{"compound": "paraelectric TaLiO₃", "method": "PET-MAD-S 1.6 (machine-learned potential)", "volume [Å^3/atom]": 10.6, "observed": "TaLiO3 (R3c): volume 10.56 Å³/atom (diffraction)"}